Computed values

4Hb-tantalum disulfide by r²SCAN+D3(BJ)-ATM -> electronic density of states near the Fermi level (within about 0.4 eV) 0.509 states/eV per atom
Li2ScMnS4 (P2/m), Ti substituting for Sc, 1 in 4 by r²SCAN+rVV10 -> electronic density of states near the Fermi level (within about 0.4 eV) 0.198 states/eV per atom, near-EF spin polarization 99.04 %, net spin magnetization integrated over the cell 17 Bohr magnetons, highest spin magnetic moment among all atomic sites 4.032 Bohr magnetons
GaTi3N2 (P63/mmc, #194), Zr_Ti center (3-fold site), sublattice concentration 1/24 by DFT (PBEsol) -> electronic density of states near the Fermi level (within about 0.4 eV) 0.477 states/eV per atom
SnAgY2 (P4/mmm, #123), Au_Ag center, sublattice concentration 1/8 by optB88-vdW -> electronic density of states near the Fermi level (within about 0.4 eV) 0.800 states/eV per atom
Cu2LaMg6 (P4/mmm, #123), Ca_Mg center (site 2 of 3), sublattice concentration 1/24 by BLYP -> electronic density of states near the Fermi level (within about 0.4 eV) 0.569 states/eV per atom
TaHf5C4N2 (P-3m1, #164), V_N× center, cell size N_atoms = 36 by r²SCAN+SOC -> electronic density of states near the Fermi level (within about 0.4 eV) 0.174 states/eV per atom
Pt2Ge (P31m), Co substituting for Ge (site 1 of 2), 1 in 9 by DFT (PBEsol) -> electronic density of states near the Fermi level (within about 0.4 eV) 0.463 states/eV per atom, near-EF spin polarization -25.65 %, net spin magnetization integrated over the cell 3.319 Bohr magnetons, highest spin magnetic moment among all atomic sites 2.003 Bohr magnetons
Ru3MoSi2 (P4/mmm, #123), Co_Ru center (13-fold site), sublattice concentration 1/12 by DFT (r2SCAN) -> electronic density of states near the Fermi level (within about 0.4 eV) 0.393 states/eV per atom
Pd5CrTe (P4/mmm, #123), Pd_Te× center, cell size N_atoms = 28 by vdW-DF-cx (remark: not the ground state) -> electronic density of states near the Fermi level (within about 0.4 eV) 0.925 states/eV per atom, near-EF spin polarization 53.88 %, net spin magnetization integrated over the cell 12.08 Bohr magnetons, highest spin magnetic moment among all atomic sites 3.089 Bohr magnetons
Sc3Cu4Si2 (P-62m), neutral Cu-on-Si antisite, 27-atom cell by hybrid DFT (HSE06) -> electronic density of states near the Fermi level (within about 0.4 eV) 0.450 states/eV per atom
Ta2MoS5Se, sheet by rev-vdW-DF2 -> electronic density of states near the Fermi level (within about 0.4 eV) 0.585 states/eV per atom
YFe6Ga6 (Immm) by hybrid DFT (HSE06) -> electronic density of states near the Fermi level (within about 0.4 eV) 0.335 states/eV per atom, near-EF spin polarization -15.27 %, highest spin magnetic moment among all atomic sites 2.879 Bohr magnetons; vs observed: YFe6Ga6 (alloy, I4/mmm): ordered moment 1.68 μB (for Fe, 15 K, neutron powder diffraction)
Sn2AgAu7Sb2 (C2/m, #12) by DFT (r2SCAN) -> electronic density of states near the Fermi level (within about 0.4 eV) 0.375 states/eV per atom
In2Hf (P4/mmm, #123), C_i× center, cell size N_atoms = 24 by DFT (r2SCAN) -> electronic density of states near the Fermi level (within about 0.4 eV) 0.560 states/eV per atom
InZnCu14 (P4/mmm, #123), V_Cu× center (site 1 of 5), cell size N_atoms = 32 by DFT (r2SCAN) -> electronic density of states near the Fermi level (within about 0.4 eV) 0.295 states/eV per atom
RuNiAl12 (Amm2), neutral Ru-on-Al antisite (next to 10 Al and 1 Ru), 42-atom cell by optB88-vdW -> electronic density of states near the Fermi level (within about 0.4 eV) 0.371 states/eV per atom
NbPt8 (I4/mmm), neutral Pt vacancy (next to 1 Nb and 11 Pt), 27-atom cell by DFT (r2SCAN) -> electronic density of states near the Fermi level (within about 0.4 eV) 0.748 states/eV per atom
Pd2Ca3 (R-3, #148), B_i× center, cell size N_atoms = 30 by r²SCAN+D3(BJ) -> electronic density of states near the Fermi level (within about 0.4 eV) 0.429 states/eV per atom
MoZrTi2C4 (R3m, #160), V_C× center (next to 3 Mo and 3 Ti), cell size N_atoms = 32 by HISS (remark: doubtful: the average over energy may be far from the value at the Fermi level itself, and can even change the other way) -> electronic density of states near the Fermi level (within about 0.4 eV) 0.200 states/eV per atom
SnPt3La (P4mm, #99), La_i× center, cell size N_atoms = 30 by DFT (r2SCAN) -> electronic density of states near the Fermi level (within about 0.4 eV) 0.452 states/eV per atom
Mn6CN2 (P-31m, #162), S_N center, sublattice concentration 1/6 by hybrid DFT (HSE06) -> electronic density of states near the Fermi level (within about 0.4 eV) 0.335 states/eV per atom, near-EF spin polarization -26.71 %, net spin magnetization integrated over the cell 56 Bohr magnetons, highest spin magnetic moment among all atomic sites 3.194 Bohr magnetons
Sn3Ga3Au4 (P3m1, #156), V_Au× center (site 1 of 4), cell size N_atoms = 40 by HISS -> electronic density of states near the Fermi level (within about 0.4 eV) 0.298 states/eV per atom
Ga5RuHf (P4/mmm, #123), Sc_Hf center, sublattice concentration 1/4 by r²SCAN+SOC -> electronic density of states near the Fermi level (within about 0.4 eV) 0.324 states/eV per atom
Sn2Si6C5Ge3 (Pm, #6) by mBEEF -> electronic density of states near the Fermi level (within about 0.4 eV) 0.149 states/eV per atom
ZnZr5Sb3 (P63/mcm, #193), V_Zr× center (8-fold site), cell size N_atoms = 36 by rMS-RPBEl -> electronic density of states near the Fermi level (within about 0.4 eV) 0.522 states/eV per atom
ZrHf3Sc4N8 (R-3m, #166) by r²SCAN+SOC -> electronic density of states near the Fermi level (within about 0.4 eV) 0.223 states/eV per atom
NbZr4CN4 (R3m, #160), V_Zr× center (site 4 of 4), cell size N_atoms = 30 by hybrid DFT (HSE06) -> electronic density of states near the Fermi level (within about 0.4 eV) 0.216 states/eV per atom
indium(I) sulfide (R-3m, #166) by r²SCAN+SOC -> electronic density of states near the Fermi level (within about 0.4 eV) 0.309 states/eV per atom
Au2AgPt3Mg6Ba3 (Fmm2, #42) by DFT (r2SCAN) -> electronic density of states near the Fermi level (within about 0.4 eV) 0.413 states/eV per atom, maximum zone-centre vibrational frequency of the computational cell 279.1 cm-1, ΔE_mix vs. I4mm BaMg2PtAu and I4mm BaMg2PtAg 0.204 meV/atom
Zn4FeSc5 (P4/mmm, #123), Al_Zn center (next to 8 Sc and 6 Zn), sublattice concentration 1/16 by HSE12s -> electronic density of states near the Fermi level (within about 0.4 eV) 0.511 states/eV per atom
AlNi6Ti (P4/mmm, #123) by OFR2 -> electronic density of states near the Fermi level (within about 0.4 eV) 0.772 states/eV per atom
CaZn2Al2 (I4/mmm) by DFT (PBEsol) (remark: doubtful: it relaxed to a cell whose proportions differ from the given one's by over 8%) -> electronic density of states near the Fermi level (within about 0.4 eV) 0.341 states/eV per atom, G_Hill 41.62 GPa, VRH Young's modulus 103.8 GPa, νH 0.248, aggregate compressional wave velocity VP 5.573 km/s, polycrystalline shear wave velocity 3.228 km/s